DFT results

compound, space group, case, method, result, experiment
rock-salt ZrN, -, -, r²SCAN, DOS within ~0.4 eV of EF 0.320 states/eV per atom; directionally averaged bare plasma frequency 8.927 eV; ⟨ρλ⟩ (orientational average) 6.647 10⁻¹⁶ Ω m², "ZrN (Fm-3m): plasma energy = 8.07 eV (film, 295 K, Drude-Lorentz fit to published optical spectra)"
ZrInN2, P4/mmm, periodic 1/1 multilayer, LDA, DOS within ~0.4 eV of EF 0.275 states/eV per atom, -
LaLu3S4, Pm-3m, -, GGA-PBEsol, "DOS within ~0.4 eV of EF 0.435 states/eV per atom; modulus of rigidity (Hill average) 42.58 GPa; polycrystalline Young's modulus (Hill) 112.5 GPa; maximum phonon frequency at Γ (simulation cell) 360.6 1/cm; energy of mixing ΔE_mix (reference states: LaS and LuS, both in space group Fm-3m) 81.53 meV atom⁻¹; Poisson's ratio (Hill) 0.321", -
3C-Ag, -, -, GGA-PBEsol, DOS within ~0.4 eV of EF 0.262 states/eV per atom; directionally averaged bare plasma frequency 9.213 eV; ⟨ρλ⟩ (orientational average) 8.325 10⁻¹⁶ Ω m², plasma energy = 9.2 eV (Drude fit with constant interband permittivity)